* dhcp La [P63/mmc]: BLYP bulk modulus B$_{0}$ 25 GPa [measured: bulk modulus 27.9 GPa (4-layer polytype, CRC handbook value)]
* dimorphite (tetraarsenic trisulfide): r2SCAN+D4 bulk modulus B$_{0}$ 10 GPa [measured: bulk modulus 17 GPa (dimorphite, static compression)]
* half-Heusler HfCoSb [F$\bar{4}$3m, #216]: PBEsol bulk modulus B$_{0}$ 156 GPa
* MnP-type nickel monosilicide: HSE06 bulk modulus B$_{0}$ 185 GPa [measured: bulk modulus 165 GPa (powder, 300 K, synchrotron X-ray diffraction in a diamond anvil cell)]